ZnAlBS4 (space group I-4) was studied in r2SCAN, where its net moment equals 0.00 μB/atom.

tetragonal LiAlC2N4 (space group P42/nnm, #134) was studied in B3LYP, where its net moment equals 0.00 μB/atom.

Within r²SCAN+rVV10, triclinic SnSr3BaSeS4 (space group P1, #1) is found to have a shear modulus of 27 GPa and a Young's modulus of 67 GPa.

Nd2LuGa5O12 (space group I41/acd) was studied in r2SCAN (remark: 4f moments left out), where its net moment equals 0.00 μB/atom.

Within r²SCAN+rVV10, a (1 0 2)-oriented surface of orthorhombic NOBF4 (space group Pnma, #62) is found to have a surface energy of 0.27 J/m2.

monoclinic HgS (space group C2/c, #15) was studied in r2SCAN, where its volume equals 25.9 Å³/atom. In experiments on HgS (F-43m), the volume is 25.05 Å³/atom (diffraction).

Within r²SCAN+rVV10, a (1 1 0)-oriented surface of alpha-KrF2 is found to have an ionization energy of 8.50 eV.

Within r2SCAN, triclinic AlGaOs2FeSi3 (space group P-1, #2) is found to have a volume of 13.6 Å³/atom.